Computed values

Bi2MnTe4 in R-3m
functional: LAK
volume: 35.4 Å³ per atom
expt.: volume 31.69 Å³/atom (diffraction)

AlV4S8 in F-43m
functional: OFR2
volume: 16.8 Å³ per atom

δ-YH2 in Fm-3m
functional: RPBE
volume: 12.0 Å³ per atom
expt.: volume 12.02 Å³/atom (diffraction)

Heusler Mn2VAl in Fm-3m
functional: vdW-DF3-opt2
volume: 12.0 Å³ per atom

stannite Cu2ZnSnSe4
functional: revPBE
volume: 24.6 Å³ per atom
expt.: volume 22.93 Å³/atom (diffraction)

CdI2-type MgI2
functional: B3LYP
remark: it relaxed far from the starting structure
volume: 59.1 Å³ per atom
expt.: volume 34.18 Å³/atom (150 K, diffraction)

tephroite (Mn2SiO4)
functional: DFT (LDA)
volume: 10.8 Å³ per atom
expt.: volume 11.61 Å³/atom (diffraction)

layered LiVO2
functional: r2SCAN0
volume: 8.8 Å³ per atom